DFT results

Pb1 S2 Sn1 (space group R-3m, rhombohedral), (11-20) plane strained biaxially by +0.5% by LDA -> strain-induced change in total energy 0.449 meV per atom, mean biaxial stress (tension positive) 0.602 GPa
Ni3 Pt1 (space group P2/m, monoclinic) by MACE-MPA-0 (machine-learned potential) -> E_form 0.06 eV/atom
Mo2 Se2 Te6 W1 Zr1 (space group Pm, monoclinic), 8 GPa by rev-vdW-DF2 -> lattice constant a 6.002 Å, lattice parameter b 3.352 Å, cell length c 13.09 Å, D_calc 8.767 g cm⁻³, nearest-neighbor distance averaged over all atoms 2.637 Å, distance from tungsten to the closest atom in its first coordination shell 2.544 Å
Fe1 Ni1 Pt2 (space group P4/mmm, tetragonal), shear strain of +2.25% between the [100] and [001] directions by PET-OMat-S (machine-learned potential) -> strain-induced change in total energy 2.546 meV per atom, τ 2.643 GPa
B4P2AsSb (space group Pmm2), +2% uniaxial strain along [001] by GFN1-xTB (tight binding) -> strain-induced change in total energy 3.673 meV per atom, uniaxial stress σ (positive in tension) 4.467 GPa
Sn3ZnO4, sheet, +4.5% biaxial strain in its plane by PBE (remark: doubtful) -> IP 4.82 eV
wurtzite GaN (space group P63mc) by LDA (remark: without LO-TO splitting) -> highest-frequency Γ mode without LO–TO splitting 699 cm-1 [observed: highest zone-centre phonon 692 cm⁻¹ (300 K, inelastic x-ray scattering)]
cubic Mg2Sn, 2 GPa by LDA (remark: without LO-TO splitting) -> highest-frequency Γ mode without LO–TO splitting 234 cm-1 [observed: Mg2Sn (antifluorite, Fm-3m) at ambient pressure: highest zone-centre phonon 221 cm⁻¹ (ceramic, 300 K, Raman spectroscopy)]